DFT-LDA gives Sc2In2Al3N7 (R3m) (-1% biaxial strain in the (0001) plane) a theoretical Eg (direct) of 1.334 eV.
optB86b-vdW gives ZnMg2O3 (P-6m2, #187) a theoretical Eg (direct) of 2.415 eV.
In experiments on unstrained SnSe (orthorhombic (GeS-type, Pnma)), the smallest direct gap is 1.07 eV (single crystal, 20 K, photoreflectance). rev-vdW-DF2 predicts that α-tin selenide (+1% axial strain in the [100] direction) (remark: doubtful: the k-points may have missed a band edge, or a crossing of bands) has a theoretical Eg (direct) of 0.852 eV.
HSE06@PBE gives NbTaAg2O6 (C2, #5) a theoretical Eg (direct) of 3.043 eV.